First-principles data

Al2Ti [#65] was studied in SCAN, where its near-Fermi-level density of states (DOS, window half-width ≈ 0.2 eV) equals 0.399 states/eV per atom.
As measured, Pt (Fm-3m) has a bulk modulus of 278.3 GPa (300 K). Pt was studied in BLYP, where its bulk modulus equals 199 GPa.
In the lab, NaNO3 (R-3c) shows a volume of 12.50 Å³/atom (diffraction). Within MACE-MPA-0 (machine-learned potential), nitratine (NaNO3) [#167] is found to have a V/N of 13.3 Å³ per atom.
Experiment gives unstrained ZnTe (sphalerite, F-43m) an electron mobility of 340 cm²/(V s) (298 K). Experiment gives unstrained ZnTe (zinc blende, F-43m) a hole mobility of 100 cm²/(V s) (approximate). Within PBEsol on HSE06 bands + spin-orbit coupling, ZnTe (+3% uniaxial strain along [111]) is found to have an isotropic average of the electron mobility at room temperature of 1350 cm²/Vs, a longitudinal electron mobility (parallel to stress, 300 K) of 1422 cm²/Vs, a mean electron mobility transverse to the applied stress at room temperature of 1313 cm²/Vs, an isotropically averaged hole mobility (T = 300 K) of 255.4 cm²/Vs, a hole mobility along the stress direction at room temperature of 101.2 cm²/Vs and a mean transverse hole mobility μh (⊥ loading axis, T = 300 K) of 332.5 cm²/Vs.
When SrO (Fm-3m) is measured, the volume is 17.18 Å³/atom (diffraction). Within DFT (PBE), rock-salt SrO [Fm-3m] is found to have a V/N of 17.6 Å³ per atom.
Measurements on unstrained Lu (P63/mmc) find a volume of 29.69 Å³/atom (diffraction). Within r2SCAN meta-GGA, hcp Lu (+2% uniaxial strain along [0001]) is found to have a V/N of 29.4 Å³ per atom.
In experiments on AlCuO2 (R-3m) at ambient pressure, the volume is 10.04 Å³/atom (diffraction). Within PET-OMAD-S (machine-learned potential), delafossite AlCuO2 [#166] (at 4 GPa) is found to have a V/N of 9.7 Å³ per atom.
Measurements on SrCl2 (Fm-3m) find a volume of 28.30 Å³/atom (diffraction). Within DFT-LDA, fluorite-type SrCl2 [Fm-3m] is found to have a V/N of 26.5 Å³ per atom.
Ba2N [R-3m] (at 0.5 GPa) was studied in r2SCAN meta-GGA, where its volume change equals -2.363 %.
Measurements on LiF (Fm-3m) find a volume of 8.17 Å³/atom (diffraction). LiF was studied in PBE+D3, where its V/N equals 8.1 Å³ per atom.
Na4IF3 [#221] was studied in DFT (PBEsol), where its formation energy per atom equals -2.04 eV per atom.
NbV3N4 [#123] was studied in PW91, where its near-Fermi-level density of states (DOS, window half-width ≈ 0.2 eV) equals 0.795 states/eV per atom.
Within PET-MAD-S 1.6 (machine-learned potential), AlBN2 [#115] (+4.5% biaxial strain in the (001) plane, other dimensions held) is found to have an E_strain of 56.60 meV per atom and a mean in-plane stress (negative in compression) of 22.75 GPa.
In experiments on Pd3Nb (I4/mmm), the volume is 15.01 Å³/atom (diffraction). D022 Pd3Nb was studied in r2SCAN meta-GGA, where its V/N equals 15.3 Å³ per atom.
NbAlCN [#156] was studied in DFT (PBEsol), where its V/N equals 12.4 Å³ per atom.
In experiments on CuZn (Pm-3m), the resistivity is 5 μΩ cm. beta-brass (CuZn) [Pm-3m] was studied in r2SCAN meta-GGA, where its resistivity ρ at 300 K equals 4.0 uOhm cm.
Pd3Lu [#221] was studied in DFT (PBEsol) (remark: without LO-TO splitting), where its maximum zone-center phonon frequency (no LO-TO splitting) equals 183 cm^-1.
Within GFN1-xTB (tight binding), B3N2As [I-4m2] (+0.8% biaxial strain in the (001) plane) is found to have a V/N of 8.3 Å³ per atom.
Within r2SCAN meta-GGA, InAlN2 [P3m1] is found to have an electron effective mass of 0.18 m₀.
ScAlP2 [P-4m2] was studied in DFT (PBE), where its direction-averaged hole mass mh (harmonic mean) equals 0.950 m₀.
GaYN2 [#115] was studied in DFT (PBE), where its direction-averaged hole mass mh (harmonic mean) equals 1.457 m₀, its modulus of rigidity (Hill average) equals 35.26 GPa, its aggregate Young's modulus Y (VRH) equals 96.72 GPa, its single-crystal elastic constant C11 equals 210.0 GPa and its single-crystal elastic constant C12 equals 60.18 GPa.
In the lab, TlAgI2 (I4/mcm) shows a volume of 33.30 Å³/atom (diffraction). TlAgI2 [#140] was studied in r2SCAN meta-GGA, where its V/N equals 34.4 Å³ per atom.
Within DFT (PBEsol), GaBPSb [P3m1] is found to have a bulk modulus of 92 GPa.
Measurements on Ag (Fm-3m) find a plasma energy of 9.01 eV (from infrared optical properties), a plasma energy of 9.12 eV (Drude model) and a plasma energy of 9.2 eV (Drude plasma energy). Within DFT (PBEsol), 4H-Ag [#194] is found to have a near-Fermi-level density of states (DOS, window half-width ≈ 0.2 eV) of 0.270 states/eV per atom, a mean magnitude of the group velocity on the Fermi surface of 13.63 10⁵ m/s, an intraband plasma frequency ωp (isotropic average) of 9.005 eV, a bare in-plane plasma frequency ωp,ab of 8.999 eV, a c-axis unscreened plasma energy of 9.015 eV and a directionally averaged resistivity–mean free path product of 8.453 10⁻¹⁶ Ω m².
Within revPBE, hcp Re [P63/mmc] (+1.2% biaxial strain in the (0001) plane) (remark: doubtful) is found to have a mean magnitude of the group velocity on the Fermi surface of 4.736 10⁵ m/s.
Experimentally, unstrained CdTe (F-43m) has a band gap of 1.45 eV (bulk). CdTe (+0.5% biaxial strain in the (001) plane) was studied in DFT (PBEsol), where its calculated Eg (direct) equals 0.610 eV.
Experiment gives unstrained CaF2 (fluorite, Fm-3m) a highest zone-centre phonon of 320 cm⁻¹ (Raman spectroscopy). CaF2 [Fm-3m] (-0.5% biaxial strain in the (001) plane) was studied in DFT (PBEsol) (remark: without LO-TO splitting), where its maximum zone-center phonon frequency (no LO-TO splitting) equals 326 cm^-1.
Experimentally, HfC (Fm-3m) has a density of 12.67 g/cm³ (rock salt, theoretical density) and a = 4.64 Å (powder, X-ray diffraction). Within DFT (PBEsol), NaCl-type HfC is found to have a ρ of 12.94 g/cc, an average nearest-neighbor distance of 2.304 Å, a unit-cell edge length a of 4.607 Å and a mean bond length between the Hf site and its 6 nearest neighbours of 2.304 Å.
In experiments on TiCs2Cl6 (Fm-3m), the optical gap is 2.54 eV (film, optical absorption onset). Within DFT (PBE), TiCs2Cl6 [#225] (+0.8% biaxial strain in the (001) plane) is found to have a calculated band gap Eg of 2.24 eV.
Within r2SCAN meta-GGA, ordered Cd0.5Hg0.5S [#115] (remark: doubtful: it includes the strain energy of another functional's geometry) is found to have an energy relative to the composition-weighted average of HgS and CdS in their F-43m forms of 2.643 meV per atom.
3R-CuYO2 was studied in PET-OMAD-S (machine-learned potential) (remark: without LO-TO splitting), where its maximum zone-center phonon frequency (no LO-TO splitting) equals 670 cm^-1.
Within DFT (PBEsol), Pb3La [#221] (at 2 GPa) is found to have a near-Fermi-level density of states (DOS, window half-width ≈ 0.2 eV) of 0.653 states/eV per atom, a modulus of rigidity (Hill average) of 27.76 GPa, an aggregate Young's modulus Y (VRH) of 72.81 GPa, a single-crystal elastic constant C11 of 88.38 GPa, a single-crystal elastic constant C12 of 52.39 GPa and a single-crystal elastic constant C44 of 37.12 GPa.